orthorhombic Sn₈AuAg [#21] | LAK (remark: doubtful: it includes the strain energy of another functional's geometry) | E_form 0.31 eV/atom
cubic SnFe₃ [#221] | PBEsol | mean atomic volume 13.2 Å3/atom [experimental value: SnFe3 (P63/mmc): volume 13.98 Å³/atom (diffraction)]